Calculated properties

r²SCAN run on DyRuSi2 in Immm (remark: 4f levels left out) finished: computed band-gap energy = 0.00 eV
r²SCAN run on Zr2GeN in P63/mmc finished: modulus of rigidity = 81 GPa, Young's modulus = 209 GPa
r²SCAN run on ScNi4Ge2(201) in P42/mnm, no spin finished: E_surf = 1.77 J m⁻²
r²SCAN+rVV10 run on NaBeAs in P63/mmc finished: atomic volume = 18.4 Å3/atom [expt.: volume 18.85 Å³/atom (diffraction)]